At the RPBE level, AlPd<sub>6</sub> (R-3m) shows an adsorption energy of H by RPBE of -0.25 eV. According to DFT-r2SCAN, ZrTaN3 (Ibca) has a volume of 12.3 Å³ per atom. According to DFT-r2SCAN, Ba<sub>3</sub>O<sub>2</sub>(111) surface (I4<sub>1</sub>md) (remark: perhaps lowered by a distortion) has a surface energy of 0.32 J/m². In experiments on Nb4Ba5O15 (P-3m1), the band gap is 3.59 eV (powder, UV-vis diffuse reflectance). According to DFT-HSE06, hexagonal perovskite Nb<sub>4</sub>Ba<sub>5</sub>O<sub>15</sub> has a calculated band gap of 4.25 eV.